When unstrained SiO2 (P6222) is measured, the volume is 13.23 Å³/atom (diffraction).
Q: What does PET-OMat-S (machine-learned potential) give for high quartz (silica) (+3% biaxial strain in the (11-20) plane)?
A: The V/N is 14.4 Å3/atom.

Task: estimate the PET-OMat-S (machine-learned potential) result for LiLaTa2O7 [I-4m2].
Answer: V/N 14.0 Å3/atom

Q: What does DFT-PBEsol give for SnSiO4 [P2] (+0.75% uniaxial strain along [010])?
A: The average electron effective mass is 0.49 m0.

Q: What does DFT (r2SCAN) give for PbCdSe2 [R-3m] (-1.5% biaxial strain in the (0001) plane)?
A: The total energy per atom referenced to zero strain is 3.386 meV/atom and the half-trace of the in-plane stress tensor (compression negative) is -1.408 GPa.